First-principles data

Crystal, Symmetry, System, Method, Remark, Result, experiment
monoclinic PtPd2TiSi4, Pm, -, DFT-PBE, -, mass per unit volume 7.737 g/cm^3; mean NN distance 2.489 Å; unit-cell parameter a 5.839 Å; cell parameter along the b axis 3.206 Å; length of lattice vector c 6.515 Å; interaxial angle β in the conventional cell 90.43 degrees, -
tetragonal LuSi2NbO8, I-4m2, -, RPBE, doubtful, electron effective mass 2.21 m₀, -
trigonal WVS2Se2, P-3m1, -, PBE+D3(BJ), -, "near-Fermi-level density of states (DOS, window half-width ≈ 0.4 eV) 0.251 states/eV per atom; degree of spin polarisation around E_F -13.58 %; largest atomic spin magnetic moment 0.781 μB", -
orthorhombic lanthanum gallate (LaGaO3), Imma, -, DFT-PBEsol, -, unit-cell parameter a 5.466 Å; cell parameter along the b axis 7.734 Å; length of lattice vector c 5.531 Å; mass per unit volume 7.290 g/cm^3; mean NN distance 2.054 Å; minimum first-shell distance around La 2.374 Å, "LaGaO3 (perovskite, Pnma): density = 7.208 g/cm³ (from unit-cell volume)"
tetragonal Bi2RuAlO6, P4/mmm, on the lattice of Bi2RuFeO6, DFT-PBEsol, -, "near-Fermi-level density of states (DOS, window half-width ≈ 0.2 eV) 0.403 states/eV per atom", -
monoclinic SiCO4, P2, +4.5% biaxial strain in the (001) plane, DFT-PBEsol, without LO-TO splitting, maximum zone-center phonon frequency (no LO-TO splitting) 1242 cm⁻¹, -
rock-salt lanthanum nitride, -, -, SevenNet-l3i5 (machine-learned potential), -, VRH shear modulus G 46.06 GPa; E_VRH 123.3 GPa; elastic stiffness constant C11 162.4 GPa; elastic stiffness constant C12 109.1 GPa; elastic stiffness constant C44 66.43 GPa; Voigt-Reuss-Hill Poisson ratio ν_VRH 0.338, -
RuFe2Pt, P4/mmm, -, PET-OMat-S (machine-learned potential), -, VRH shear modulus G 92.82 GPa; E_VRH 231.9 GPa, -
monoclinic ZrSi5N8, Pm, +3% biaxial strain in the (010) plane, GFN1-xTB (tight binding), -, E(ε) − E(0) 20.62 meV atom⁻¹; ⟨σ_∥⟩ (tension positive) 9.032 GPa, -
alpha-LiAlO2, R-3m, -, DFT-r2SCAN, -, calculated minimum direct band gap 7.599 eV, -
rhombohedral magnesium tin nitride (MgSnN2), R3m, at 7.5 GPa, WC, -, calculated energy gap 0.0 eV, "MgSnN2 (alloy, Fm-3m) at ambient pressure: band gap = 2.3 eV"
orthorhombic BaSrZr2O6, Imm2, at 20 GPa, HSE03, -, calculated energy gap 5.1 eV, -
ZrTi3O8, P2, "+1.6% uniaxial strain along [001], other dimensions held", GFN1-xTB (tight binding), doubtful, electron effective mass 4.23 m₀, -
orthorhombic ZrTaTi2Si4, Pmmm, at 4 GPa, DFT-PBEsol, -, "near-Fermi-level density of states (DOS, window half-width ≈ 0.2 eV) 0.514 states/eV per atom", -
SnGeSb4Te8, -, atomically thin sheet, DFT-PBE, "doubtful: the k-points may have missed a band edge, or a crossing of bands", ionization energy 5.1 eV, -
trigonal Al4As3Bi, P3m1, -, DFT-PBEsol, -, lowest optical phonon frequency at Γ (imaginary shown as negative) 32.19 cm⁻¹, -
rhombohedral CuInI4, R-3m, -1.5% biaxial strain in the (0001) plane, PBE+D3(BJ), -, unit-cell parameter a 4.025 Å; length of lattice vector c 79.62 Å; mass per unit volume 6.118 g/cm^3; mean NN distance 2.918 Å; minimum first-shell distance around In 3.047 Å; maximum distance from In to its first-shell neighbors 3.052 Å, -
CoNbSe4, P-6m2, -1.5% biaxial strain in the (0001) plane, vdW-DF-C09, -, "near-Fermi-level density of states (DOS, window half-width ≈ 0.2 eV) 0.752 states/eV per atom; E(ε) − E(0) 5.070 meV atom⁻¹; ⟨σ_∥⟩ (tension positive) -2.974 GPa", -
Ge4Te3Se, Pm-3m, -, DFT-PBE, -, formation enthalpy -0.1 eV/atom, -
Mg4As2Te, P4/mmm, -, DFT-PBEsol, -, mass per unit volume 3.605 g/cm^3; mean NN distance 2.773 Å; unit-cell parameter a 5.582 Å; length of lattice vector c 5.539 Å; average nearest-neighbor distance at the 6-coordinate Te site 2.784 Å, -
cubic InW3, Fm-3m, -, DFT (LDA), doubtful: it includes the strain energy of another functional's geometry, formation enthalpy 0.6 eV/atom, -
trigonal ScBN2, P3m1, -, GW (G₀W₀@PBE), -, calculated energy gap 3.2 eV, -
BiGa2N3, P3m1, -, DFT (LDA), -, V/N 13 Å3/atom, -
TaNbW2Se8, Pm, -, WC, -, "near-Fermi-level density of states (DOS, window half-width ≈ 0.4 eV) 0.595 states/eV per atom", -
Li3BiS3, R3c, -, PET-MAD-S 1.6+D3(BJ) (machine-learned potential), -, formation enthalpy -1.2 eV/atom, -
LaSi2NbO8, I-4m2, -, DFT-PBE, "doubtful: the k-points may have missed a band edge, or a crossing of bands", electron effective mass 3.52 m₀, -
CaB6, Pm-3m, -, DFT-r2SCAN, -, calculated energy gap 0.0 eV, "band gap = 1.15 eV (cubic hexaboride, single crystal, ARPES combined with RIXS and x-ray absorption)"
orthorhombic HfTa3NbC5, Imm2, -1.5% biaxial strain in the (001) plane, PET-OMat-S (machine-learned potential), -, E(ε) − E(0) 9.575 meV atom⁻¹; ⟨σ_∥⟩ (tension positive) -9.106 GPa, -
trigonal Cd2MgS3, P3m1, "+3.6% biaxial strain in the (0001) plane, other dimensions held", GLLB-SC, -, hole eff. mass (directional harmonic avg.) 0.505 m₀, -
MoReSe4, -, sheet, revPBE, -, "near-Fermi-level density of states (DOS, window half-width ≈ 0.2 eV) 0.417 states/eV per atom", -
cubic lanthanum sesquicarbide (La2C3), I-43d, -, DFT (LDA), -, "near-Fermi-level density of states (DOS, window half-width ≈ 0.4 eV) 0.651 states/eV per atom", -
inverse spinel magnesium gallate, Imma, -2.4% uniaxial strain along [010], MACE-MPA-0 (machine-learned potential), -, E(ε) − E(0) 4.663 meV atom⁻¹; uniaxial stress (tension positive) -5.968 GPa, -